Mg4CdHgSn2Se8 [Pm], on the lattice of Mg4CdHgZn2Se8 by r²SCAN (remark: doubtful: a control may not isolate what it is meant to, or may not be quite as described) → electron effective mass 0.24 m_e
epsilon-Bi2O3 [Pccn], -1.2% biaxial strain in the (001) plane by r²SCAN → electron effective mass 0.57 m_e
Ca2MgPt4Al3 [P-4m2] by MACE-MPA-0 (machine-learned potential) → E_form -1.0 eV per atom
MoMnFeGa [F-43m] by HSE12 → V/N 12 Å³/atom
YCo2NiGa4 [R-3m] by MACE-MPA-0 (machine-learned potential) → E_form -0.4 eV per atom
Zr6CN5 [C2/m] by r²SCAN → average DOS within approximately ±0.4 eV of the Fermi level 0.276 states/eV per atom
Ti2ZnN MAX phase by PET-OMat-S (machine-learned potential) → C44 69.33 GPa, Voigt-Reuss-Hill Poisson ratio ν_VRH 0.239, polycrystalline longitudinal elastic wave velocity vl 6.460 km/s, polycrystalline transverse sound velocity 3.785 km/s, elastic Debye temperature θD 527.9 K
PdCuSn4 [P4/mmm] by PET-OMAD-S (machine-learned potential) → C44 11.71 GPa, Voigt-Reuss-Hill Poisson ratio ν_VRH 0.405, polycrystalline longitudinal elastic wave velocity vl 3.514 km/s, polycrystalline transverse sound velocity 1.406 km/s, elastic Debye temperature θD 169.2 K
CdZrSi2O7 [C2], -4.5% uniaxial strain along [100] by MACE-MPA-0 (machine-learned potential) → V/N 13 Å³/atom
Hf3Nb3Pt2 [Pmm2], on the lattice of Ta3Nb3Pt2 by GGA-PBEsol → compression modulus 240 GPa
ZrS3 [Cmcm], at 4.5 GPa by GFN1-xTB (tight binding) (remark: doubtful: it relaxed to a cell whose proportions differ from the given one's by over 8%) → V/N 18 Å³/atom
GeSSe [Ima2], on the lattice of SiSSe by DSH+SOC → calculated lowest direct band-gap energy E_dir 3.214 eV
Gd2Ni8SiGe [Immm] by SOGGA → average DOS within approximately ±0.4 eV of the Fermi level 0.645 states/eV per atom, spin polarization near EF 2.29 %, maximum local spin moment 6.804 μB
MnCoGe [P-62m] by PBEsol+DMFT → calculated band gap 0.0 eV
Ca2MgAg4Ga3 [P-4m2] by PET-OMat-S (machine-learned potential) (remark: doubtful: it relaxed to a cell whose proportions differ from the given one's by over 8%; without LO-TO splitting) → highest Γ-point phonon frequency 217 cm⁻¹
Hf3CN2 [C2/m], C2/m order with 50% unlike pairs by PET-OMat-S (machine-learned potential) → E_form -1.6 eV per atom
Mn3FeCo2Ni6 [Pmm2], on the lattice of Mn3FePt2Ni6 by GGA-PBEsol → net spin moment 1.6 Bohr magnetons per atom
CuCo5 [Cmmm] by PET-OMat-S (machine-learned potential) (remark: without LO-TO splitting) → highest Γ-point phonon frequency 257 cm⁻¹
NiNb2O6 [P42/mnm] by HSE → calculated band gap 3.5 eV; vs experimental value: NiNb2O6 (columbite-type orthorhombic, Pbcn): band gap 2.2 eV
LiRuO3 [R3c] by GGA-PBEsol → E_form -1.4 eV per atom
Y4LaSb5 [I4/m] by r²SCAN → V/N 31 Å³/atom
Sc2HfO [P63/mmc] by GGA-PBEsol → E_form -1.5 eV per atom
Cd2PbSe2Te [P3m1] by WC → directional harmonic mean hole mass ⟨1/mh*⟩⁻¹ 0.433 m_e
Ti3Si4C7 [R3m], +1.6% biaxial strain in the (0001) plane by SevenNet-l3i5+D3(BJ) (machine-learned potential) → V/N 12 Å³/atom
KAgC2N2 [R-3m] by GGA-PBEsol → V/N 23 Å³/atom; vs experimental value: KAgC2N2 (P-31c): volume 23.02 Å³/atom (diffraction)
SnSiC2 [R3m] by SCAN → calculated band gap 0.0 eV
Ba2CoAuN [P4/mmm], +1% biaxial strain in the (001) plane by r²SCAN → V/N 24 Å³/atom
RhRu6Pt [P-6m2] by LDA → average DOS within approximately ±0.2 eV of the Fermi level 0.995 states/eV per atom
As2STe2 [P2/m] by PBEsol+D3(BJ) (remark: doubtful: the gap is so narrow that the bands may be inverted) → electron effective mass 0.18 m_e
C10H9BrN2O [P-1] by HSE06+D3 → calculated lowest direct band-gap energy E_dir 4.075 eV
Zr3Si5C6Ge2 [P3m1] by HSE → calculated band gap 0.0 eV
MgHgSe2 [C2/c] by GGA-PBEsol → E_form -0.7 eV per atom